Simulation summary

According to r2SCAN meta-GGA, Y$_2$PdMn$_3$Al$_4$ (P$\bar{4}$m2) has a bulk modulus K of 80 GPa.

According to mBEEF, Al$_8$P$_2$As$_4$BiSb (I$\bar{4}$2m) has an effective mass of electrons of 0.33 m_0.

According to SCAN, stannite Cu$_2$CdSnS$_4$ (I$\bar{4}$2m) (+1% uniaxial strain along [110], other dimensions held) has a calculated band gap E$_g$ of 0.26 eV. Experimentally, unstrained Cu2CdSnS4 (I-42m) has a band gap of 1.38 eV.

At the r2SCAN meta-GGA level, Hf$_2$PtNiSi$_2$ (R3m) shows a bulk modulus K of 170 GPa.

At the DFT (PBEsol) level, Pb$_2$SnSiP$_4$ (I$\bar{4}$) shows a heat of formation of 0.07 eV/atom.

At the DFT (PBEsol) level, NbAg$_4$ (C2/m) (on the lattice of VAg4) shows an average nearest-neighbor distance ⟨d$_{NN}$⟩ of 2.822 angstrom and an avg. NN distance at the Nb site (12 neighbors) of 2.841 angstrom.

At the r2SCAN meta-GGA level, corundum-type Mg$_4$Ta$_2$O$_9$ (-0.75% biaxial strain in the (0001) plane) shows a calculated band gap E$_g$ of 4.87 eV.

At the r2SCAN meta-GGA level, K3Rb3H4Cl2 (C2) (remark: doubtful) shows a harmonic average of the effective mass of holes over crystal directions of 2.707 m_0.